Computed values

Within r²SCAN, CdN3O6Rb (No. 146) is found to have a density of 3.62 g/cm³, an energy above competing phases of 98 meV/atom and a cohesive energy of 3.73 eV/atom.

Within r²SCAN, CaCO3 (P6322) is found to have an electronic permittivity of 2.58, a lowest optical vibration at Γ of 101 cm⁻¹, a highest vibration at Γ, with the longitudinal shift of 1573 cm⁻¹ and a mean frequency of the polar vibrations of 160 cm⁻¹. Experiment gives CaCO3 (R-3c) an electronic permittivity of 2.63 (in the basal plane, infrared reflectance).

Within r2SCAN+rVV10, Rb2Na2BaP2 (R-3m) is found to have a formation energy of -0.60 eV per atom.

Ca2NaPd2 (No. 71) was studied in r²SCAN, where its volume equals 23.5 Å³ per atom.

Within r2SCAN with spin-orbit coupling, Br3I3LaNaSn (No. 143) is found to have a spin splitting at the conduction edge in r2SCAN of 22 meV, a share of the valence edge's spins on one axis in r2SCAN of 50 %, a spin splitting at the valence edge in r2SCAN of 14 meV, a Rashba coefficient of the valence edge in r2SCAN of 0.20 eV Å and a valley splitting of the valence edge in r2SCAN of 0.000 meV.

Within r²SCAN, AuK2NbO4 (No. 38) is found to have a largest coupling of a shear thickness vibration of 85.0 %.

Within optB86b-vdW, LiInO2 (I41/amd) is found to have a density of 5.82 g/cm³ and an energy above competing phases of -41 meV/atom.

Within r²SCAN, NNaOTi (No. 59) is found to have a density of 3.26 g/cm³ and a cohesive energy of 5.42 eV/atom.

As4Ho3Sc (No. 221) (element: Sc) was studied in PBEsol, harmonic, where its lowest optical phonon at Γ (negative if imaginary) by PBEsol equals 75 cm⁻¹, its highest phonon at Γ without the LO shift by PBEsol equals 200 cm⁻¹, its lowest phonon among the waves that double the cell (negative if imaginary) by PBEsol equals 52 cm⁻¹, its most imaginary phonon (negative, or 0 if there is none) by PBEsol equals 0 cm⁻¹, its top of the phonon spectrum by PBEsol equals 212 cm⁻¹ and its mean phonon frequency by PBEsol equals 146 cm⁻¹.

Within GGA-PBEsol, A15 IrV3 is found to have a phonon-limited resistivity at 300 K of 24.2 μΩ cm.

C2Cl4Se2 (No. 12) was studied in r2SCAN+D4, where its field gradient Vzz at Cl equals 38.83 10²¹ V/m², its asymmetry η of the gradient at Cl equals 0.02, its quadrupole resonance frequency of ³⁵Cl equals 38.36 MHz and its quadrupole coupling of ³⁵Cl equals 76.71 MHz.

Within r2SCAN+rVV10, AuBaFTe (No. 129) is found to have a formation energy of -2.09 eV per atom.

BiLu2O6Sb (No. 146) was studied in HSE, where its computed least direct gap equals 4.45 eV.

InCrSn2Se6 (P-31m) was studied in r2SCAN+rVV10, where its magnetic moment equals 0.00 μB per atom.

Within HSE, AgNbRb2S4 (No. 70) is found to have a computed band gap of 3.13 eV.

Within r2SCAN+rVV10, Li2NaO4V (No. 31) is found to have a volume of 11.4 Å³ per atom.

Within r²SCAN, CaGeHRh (No. 129) is found to have a density of 5.40 g/cm³, a cohesive energy of 3.92 eV/atom and a states at Fermi level of 0.275 per eV per atom.

Within r²SCAN, Li4O6TeZn (No. 5) is found to have an electronic permittivity by r2SCAN of 3.32.

Br4CsCu (No. 14) was studied in r2SCAN+rVV10, where its magnetic moment equals 0.00 μB per atom.

Rb2BiH (Pnma) (shells: Bi 6p) was studied in PBEsol-1/2 on Bi 6p, where its excess of the least direct gap over the band gap in PBEsol-1/2 on Bi 6p equals 0.03 eV.

Within PBEsol, from the Fermi surface, Ca3Hg4Po (R-3m) is found to have a mean plasma frequency of 2.95 eV.

BaCrF8 (No. 2) was studied in HSE, where its computed least direct gap equals 1.47 eV.

CaAg2Tl (Fm-3m) was studied in r²SCAN, where its volume equals 22.2 Å³ per atom.

Within GGA-PBEsol, RbLiCd2Bi2 (P-3m1) is found to have a density of 6.71 g/cm³ and a states at Fermi level of 0.06 per eV per atom.